First-principles data

Compound & Symmetry & System & Functional & Remark & Electron affinity (EA) [eV] & lab value \\
\hline
ordered Sr$_{0.5}$Ca$_{0.5}$O & P$\bar{6}$m2, No. 187 & (11$\bar{2}$0) surface plane, 3.4 Å thick layer & PBEsol & - & 1.05 & - \\
2H-WTe$_{2}$ & - & two-dimensional (2D) nanosheet, 3-layer slab & LDA & - & 3.80 & - \\
Bi$_{2}$Sb$_{2}$Se$_{3}$S$_{3}$ & - & two-dimensional (2D) nanosheet & PBE & - & 5.20 & - \\
hexagonal diamond Sn & P6$_{3}$/mmc, No. 194 & (0001) surface plane, H-terminated 15.2 Å slab & r²SCAN & - & 4.44 & - \\
α-CsCl & Pm$\bar{3}$m, No. 221 & (110) surface plane, 8.6 Å thick layer & revPBE & - & 0.94 & - \\
B4 ZnO & - & (10$\bar{1}$0) surface plane, 8.4 Å thick layer & PBEsol & - & 4.85 & electron affinity = 4.6 eV ((10-10) face) \\
ordered Sn$_{0.5}$Ge$_{0.5}$ & R$\bar{3}$m, No. 166 & (11$\bar{2}$0) surface plane, H-terminated 6.5 Å slab & PBEsol & - & 3.84 & - \\
HfSiC$_{2}$ & P6$_{3}$mc, No. 186 & (11$\bar{2}$0) surface plane, 8.3 Å thick layer & LDA & - & 2.88 & - \\
HfSn$_{2}$Se$_{6}$ & - & two-dimensional (2D) nanosheet & LDA & - & 5.82 & - \\
MgHgZnS$_{3}$ & P3m1, No. 156 & (11$\bar{2}$0) surface plane, 6.0 Å thick layer & RPBE+U & - & 3.73 & - \\
InSbTe$_{3}$ & R3m, No. 160 & two-dimensional (2D) nanosheet, 1-layer & LDA & doubtful & 4.78 & - \\
MoSTe & R3m, No. 160 & two-dimensional (2D) nanosheet, 1-layer & RPBE & doubtful & 3.15 & - \\